DFT results

According to PBEsol, stannite Cu2HgSnSe4 in I-42m (-1% biaxial strain in the (001) plane) has an elastic strain energy of 0.973 meV per atom and an average in-plane stress (tensile positive) of -0.600 GPa.

According to r2SCAN, Sc2AsSb in P4/mmm has a length of lattice vector a of 4.028 Å, a c of 5.704 Å, a ρ of 5.141 g/cm3 and an average distance from each atom to its closest neighbor of 2.849 Å.

According to PET-OMat-S (machine-learned potential), Ti8Ir in I4/mmm, tetragonal has a ΔEf of -0.2 eV per atom.

At the r2SCAN level, alpha-PbO2-type SnO2 in Pbcn (-4.5% biaxial strain in the (100) plane, other dimensions held) shows a me* of 0.25 m₀. When unstrained SnO2 (P42/mnm) is measured, the electron mass is 0.3 m_e (density-of-states).

At the PBEsol level, MnFeCo2Ni6 in P21/m, monoclinic shows an average volume per atom of 11 A^3/atom.

At the optPBE-vdW level, BaNiBi2 in Cmcm, orthorhombic shows a density of electronic states g(E) within roughly 0.2 eV on either side of the Fermi level of 0.396 states/eV per atom.

At the HSE06 level, In5GaTe8 in I-4, tetragonal (uniaxial strain ∥ [001]: +3%) shows a density of electronic states g(E) within roughly 0.4 eV on either side of the Fermi level of 0.264 states/eV per atom.

At the PET-MAD-S 1.6 (machine-learned potential) level, Rb2AgLuF6 in Fm-3m, cubic shows a lowest optical-branch frequency at the BZ center (negative for an imaginary mode) of -74.74 cm-1.

At the TASK level, Sr2ReCdO6 in Fm-3m, cubic shows a maximum site-projected spin moment of 0.916 Bohr magnetons.

According to HSE06, Nb7Mo in P4/mmm, tetragonal ((110) biaxial strain, ε = -0.75%) has an average volume per atom of 17 A^3/atom.

At the revTPSS level, Fe2CoPt2Ni3 in Pmmm (at 4 GPa) shows a density of electronic states g(E) within roughly 0.2 eV on either side of the Fermi level of 0.567 states/eV per atom, a spin polarisation of the electronic states near the Fermi level of -39.52 % and a maximum site-projected spin moment of 3.000 Bohr magnetons.

At the r2SCAN level, TaW4MoAs6 in P3m1, trigonal shows a length of lattice vector a of 3.054 Å, a c of 26.30 Å, a ρ of 11.43 g/cm3, an average distance from each atom to its closest neighbor of 2.523 Å, a distance from tungsten to the closest atom in its first coordination shell of 2.513 Å and a maximum distance from W to its first-shell neighbors of 2.550 Å.

At the HSE06 level, Zn3SnSi2O8 in C2/m shows a computed Eg^dir of 3.455 eV and an optical transition energy (median) of 10.05 eV.

At the rVV10 level, Ti2NbMoSe8 in Cm, monoclinic ((100) biaxial strain, ε = +0.5%) shows a computed band gap Eg of 0.0 eV.

According to r2SCAN+D3(BJ), gray As in R-3m (-1% uniaxial strain along [1-100]) has a length of lattice vector a of 3.732 Å, a ρ of 5.743 g/cm3, an average distance from each atom to its closest neighbor of 2.501 Å, a distance from arsenic to the closest atom in its first coordination shell of 2.501 Å, a maximum distance from As to its first-shell neighbors of 2.512 Å and an average lateral strain of 0.592 %. When unstrained As (A7, R-3m) is measured, the density is 5.72 g/cm³ (298 K). When unstrained As (R-3m) is measured, a = 3.76, c = 10.555 Å (powder, 298 K).

According to mBEEF, LaYCu4Si4 in Cmmm, orthorhombic (remark: doubtful: it includes the strain energy of another functional's geometry) has a ΔEf of -0.6 eV per atom.

At the PBEsol level, LiB3S5 in P1, triclinic shows a computed Eg^dir of 2.445 eV.

According to BEEF-vdW, SrLi2InGe in I4mm, tetragonal has an average volume per atom of 24 A^3/atom.

At the BEEF-vdW level, Ba2IrO4 in I4/mmm shows a density of electronic states g(E) within roughly 0.2 eV on either side of the Fermi level of 0.597 states/eV per atom.

At the LDA level, RbCdCO3F in P-6m2 (remark: doubtful: it includes the strain energy of another functional's geometry) shows a ΔEf of -1.9 eV per atom.

According to PBEsol, Li2BaCrO4 in I-42m, tetragonal (moments aligned ↑↑↓↓) has a maximum site-projected spin moment of 1.434 Bohr magnetons and a total energy with respect to the solution started from parallel spins of -1.087 meV per Cr atom.

According to HSE06, BaZnBi2 in I4/mmm (remark: doubtful: it includes the strain energy of another functional's geometry) has a ΔEf of -0.6 eV per atom.

According to r2SCAN, SrCaW2O8 in I-4 has an average volume per atom of 14 A^3/atom.

According to HSE06, BaYAgSe3 in Cmcm has a computed Eg^dir of 2.425 eV.

According to TM, AlCl3 in P21/c (at 8 GPa) has a me* of 0.73 m₀.

At the HSE06 level, Co2Ag2Cu3 in I4mm, tetragonal shows a computed band gap Eg of 0.0 eV.

According to LDA, Fe2Ni in P-3m1 (-3% biaxial strain in the (11-20) plane, other dimensions held) has a density of electronic states g(E) within roughly 0.2 eV on either side of the Fermi level of 1.532 states/eV per atom, a mean Fermi speed of 2.476 10⁵ m/s, a spin polarisation of the electronic states near the Fermi level of -5.31 % and a maximum site-projected spin moment of 1.832 Bohr magnetons.

At the HSE06 level, Co2Cu2In2BiSb in P1, triclinic (P1 ordering, 50% unlike pairs) shows a density of electronic states g(E) within roughly 0.4 eV on either side of the Fermi level of 0.348 states/eV per atom.

According to LAK, BaAl2ZrO6 in R32, rhombohedral has a me* of 1.39 m₀.

According to PBEsol, Nb4VRh5 in P4/mmm (-1.5% biaxial strain in the (001) plane) has an average volume per atom of 15 A^3/atom.

According to HSE06, antiperovskite Li3SeH ((111) biaxial strain, ε = +1%) has a length of lattice vector a of 3.940 Å, a ρ of 2.737 g/cm3, an average distance from each atom to its closest neighbor of 2.131 Å, a distance from hydrogen to the closest atom in its first coordination shell of 1.970 Å, a maximum distance from H to its first-shell neighbors of 1.970 Å and a lattice strain perpendicular to the (111) planes of -0.354 %. As measured, unstrained Li3SeH (cubic antiperovskite, Pm-3m) has a = 3.974 Å (300 K, powder XRD).

According to CAM-B3LYP, CsAuO in I4/mmm has a computed band gap Eg of 5.3 eV.